Calculated properties

Compound, Space group, Case, Theory, Remark, Calculated energy gap [eV], experiment
Sr3STe2, C2/m, -, rMS-RPBEl, -, 2.05, -
CuLa3, "P4/mmm, No. 123", -, HSE06, -, 0.00, -
CuCs5O2Te, "P4/mmm, No. 123", at 1.5 GPa, HSE06, -, 1.98, -
1T-ZrTe2, P-3m1, +2% uniaxial strain along [11-20], r²SCAN+D3(BJ), -, 0.00, -
AlTa, "Cmmm, No. 65", -, WC+SOC, -, 0.00, "AlTa (phase not stated): band gap 0 eV (metallic, no gap)"
Au2NbCd, "P4/mmm, No. 123", -, HSE06, -, 0.00, -
Al2NP, P3m1, +0.8% biaxial strain in the (11-20) plane, HSEsol, -, 0.17, -
PbSe2, "Pnnm, No. 58", -, HSE06, -, 0.94, -
wolframite-type TaScO4, -, "+1.5% biaxial strain in the (010) plane, other dimensions held", HSE06, -, 5.64, -
GeSi4C4Sn, "I-4, No. 82", -0.75% uniaxial strain along [001], HSE06, -, 1.70, -
ZrSnNa2Se4, "P2/m, No. 10", -, HSE06, -, 0.19, -
CoIrSi2, "Pmn21, No. 31", -, vdW-DF, -, 0.00, -
CdBeSe2, "I-42d, No. 122", -, HSE06, -, 2.77, -
HfSiC2, P63mc, -, HSE06, -, 1.73, -
CuRbS, "I4/mmm, No. 139", started as I4/mmm, MS-PBEl, -, 2.03, -
V3S3SeTe2, "Cm, No. 8", on the lattice of Mo3S3SeTe2, HISS, "doubtful: the step to a band edge, which was taken from another method's bands, may not hold here", 0.42, -
D019 Co3Mo, -, -, HSE12s, -, 0.00, -
orthorhombic tridymite (SiO2), "C2221, No. 20", at 1.5 GPa, HSE06, -, 7.58, SiO2 (phase not stated) at ambient pressure: band gap 8.8 eV
HfP2, P4/nmm, -, r2SCAN, -, 0.00, -
RhMoTa2, "P4/mmm, No. 123", -, optB88-vdW, -, 0.00, -
Al4InBAs6, "P3m1, No. 156", -, r2SCAN, -, 0.00, -
SnZnO3, "Amm2, No. 38", -, evGW0@r²SCAN, -, 2.77, "SnZnO3 (R-3): band gap 3.7 eV (powder, optical absorption)"
3R-WS2, "R3m, No. 160", +3.6% uniaxial strain along [11-20], rMS-RPBEl, -, 0.98, "unstrained WS2 (3R, R3m): optical gap 2.07 eV"
Ca3PN3, "P4/mmm, No. 123", -, MS0, -, 0.00, -